Calculated properties

1. X2-yttrium orthosilicate: hybrid DFT (HSE06) computed widest DOS gap near the Fermi level E$_F$ 6.509 eV, computed E$_{LUMO}$ − E$_{HOMO}$ 6.509 eV [expt.: optical gap 6.69 eV (8 K)]
2. lithium niobite in P6$_3$/mmc: mBJ computed widest DOS gap near the Fermi level E$_F$ 1.921 eV, computed E$_{LUMO}$ − E$_{HOMO}$ 1.921 eV
3. Cs$_2$PbTe$_2$ in C2/c: DFT (r2SCAN) computed widest DOS gap near the Fermi level E$_F$ 1.958 eV, computed E$_{LUMO}$ − E$_{HOMO}$ 1.958 eV
4. Ca2GeO4 in Fddd, B substituting for Ge, 1 in 4: hybrid DFT (HSE06) computed widest DOS gap near the Fermi level E$_F$ 3.695 eV, computed E$_{LUMO}$ − E$_{HOMO}$ 1.031 eV, total magnetization of the cell 1 Bohr magnetons, highest spin magnetic moment among all atomic sites 0.220 Bohr magnetons
5. Li3TaSSe3 in R3m, neutral F interstitial, 32-atom cell: DD-r²SCANH computed widest DOS gap near the Fermi level E$_F$ 2.966 eV, total magnetization of the cell 1 Bohr magnetons, highest spin magnetic moment among all atomic sites 0.290 Bohr magnetons
6. NaCuMnSe$_2$ in Cm, neutral antisite Se on the Cu sublattice (Se$_{\mathrm{Cu}}$), 30-atom cell: PBE0 computed widest DOS gap near the Fermi level E$_F$ 1.034 eV, computed E$_{LUMO}$ − E$_{HOMO}$ 1.034 eV, total magnetization of the cell 1 Bohr magnetons, highest spin magnetic moment among all atomic sites 4.337 Bohr magnetons
7. Cs2Cd2SPo2 in C2/m, neutral Cd interstitial, 28-atom cell: DFT (r2SCAN) computed widest DOS gap near the Fermi level E$_F$ 0.702 eV, computed E$_{LUMO}$ − E$_{HOMO}$ 0.702 eV
8. delafossite silver indium oxide in R-3m: B3PW91 computed widest DOS gap near the Fermi level E$_F$ 1.963 eV, computed E$_{LUMO}$ − E$_{HOMO}$ 1.963 eV [expt.: band gap 2.05 eV (3-layer polytype, powder, diffuse reflectance)]